Calculations on a (100)-oriented surface of TiN (titanium(III) nitride) with RPBE (remark: on (100), O next to Ti, H to N) yield a RPBE energy of H$_2$O fragments coadsorbed on neighboring sites of -0.05 eV. With DFT (r2SCAN), we obtain for columbite calcium metaniobate a shear modulus of 55 GPa and a Young's modulus (Y) of 141 GPa. Calculations on Hf$_2$Ti$_3$Ge$_4$ (hafnium titanium germanide) in Pnma, no. 62 with DFT (r2SCAN) yield a ΔE$_f$ of -0.82 eV/atom. Measurements on Zr (P63/mmc) find a work function of 3.9 eV (thermionic emission). With r2SCAN+rVV10, we obtain for an α-zirconium(10$\bar{1}$3) slab a work function of 3.61 eV. Calculations on the La-Mg-Zn compound LaMg$_6$Zn$_2$ in P4/mmm, no. 123 with DFT (r2SCAN) yield a mass density of 3.38 g/cm3, an energy above the convex hull of competing phases of 4 meV/atom, a cohesion energy of 2.07 eV/atom and a density of states at the Fermi level of 0.45 per eV per atom. Calculations on Zn12ThSi5O24 in P1 with r2SCANh yield a calculated electronic band gap of 3.49 eV. With DFT (r2SCAN), we obtain for a neutral vacancy on the O sublattice in ScGaO$_3$ (scandium gallium oxide) in C2/m, no. 12 (O-rich) a defect formation enthalpy ΔH$_f$ of 4.82 eV. Measurements on NbS2 (phase not stated) find a formation enthalpy of -356 kJ/mol (298.15 K). With r2SCAN+D4, we obtain for 3R-niobium(IV) sulfide in R3m, no. 160 (no spin) a ΔE$_f$ of -1.22 eV/atom. Calculations on a neutral vacancy on the Te sublattice in chalcopyrite lithium indium ditelluride with r2SCAN+rVV10 yield a M$_{tot}$(with vacancy) − M$_{tot}$(pristine) of 0.00 Bohr magnetons. With DFT (r2SCAN), we obtain for Zr2V3Ni in P63/mmc a max. atomic moment of 0.80 Bohr magnetons, a net magnetization of 0.00 T, a spin polarization ratio at the Fermi energy (absolute value) of 0.00 % and a lowest energy among non-FM spin configurations, referenced to FM of -12 meV per magnetic atom. With hybrid DFT (HSE06), we obtain for Mg$_4$HfN$_4$ (magnesium hafnium nitride) in Cmcm, no. 63 a calculated electronic band gap of 2.87 eV. With DFT (r2SCAN), we obtain for a (22$\bar{4}$3)-oriented surface of Zr-Sn compound ZrSn$_2$ in P6$_2$22, no. 180 a work function of 4.02 eV. With r2SCAN+D4, we obtain for the (001) surface of Mo2TeSe3 in Cmce an E$_{surf}$ of 0.16 J m-2. With hybrid DFT (HSE06), we obtain for MgCd$_2$Se$_3$ (magnesium cadmium selenide) in Imm2, no. 44 a cell volume per atom of 28.0 Å³ per atom. Calculations on Sc$_2$(CN$_2$)$_3$ (scandium carbodiimide) in R$\bar{3}$c, no. 167 with the study of doping limits (r2SCAN, against HSE06's band edges) yield an n-type Fermi-level pinning position below the conduction band edge of 0.677 eV and a p-type doping limit above the VBM of 1.84 eV. With r2SCAN+rVV10, we obtain for Bi$_2$P$_4$O$_{13}$ in C2/c, no. 15 a bulk modulus K of 55 GPa. With r2SCAN+rVV10, without spin-orbit coupling, averaged at 300 K, over all directions, we obtain for Sr2SiS4 in P21/m an average effective mass of holes of 1.15 m_0. Calculations on InCdAsTe in R3m, no. 160 with r2SCAN+rVV10 yield a net magnetic moment μ of 0.00 μ_B/atom. With r2SCAN+rVV10, we obtain for a neutral Ag vacancy in TlAgSe in Pnma (Ag-rich) a defect formation enthalpy ΔH$_f$ of 0.50 eV. Experiment gives Ba2YInSe5 (Cmc21) a band gap of 2.31 eV (powder, diffuse reflectance). Calculations on Ba$_2$YInSe$_5$ (barium yttrium indium selenide) in Cmc2$_1$, no. 36 with r2SCANh yield a calculated minimum direct band gap of 2.20 eV, a calculated SOC-corrected band gap of 2.09 eV, a mass density of 5.31 g/cm3 and an energy above the convex hull of competing phases of -3 meV/atom. With RPBE, we obtain for a (10$\bar{1}$0)-oriented surface of Sc$_2$InS (scandium indium sulfide) in P6$_3$/mmc, no. 194 a nitrogen adsorption energy calculated with the RPBE functional of -1.17 eV. With r2SCAN+D4, we obtain for tetradymite-type Sb2Te2Se in R-3m a mass density of 5.70 g/cm3 and an energy above the convex hull of competing phases of 19 meV/atom. Calculations on the (100) surface of Sb2OSe2 in C2/m with r2SCAN+D4 yield a valence band maximum below the vacuum level of 5.26 eV. With DFT (r2SCAN), we obtain for Sc$_5$ZrN$_6$ (scandium zirconium nitride) in C2/m, no. 12 (remark: 100% if the elements aren't told apart) a dominant facet family's share of the equilibrium crystal shape (ECS) area of 67 %.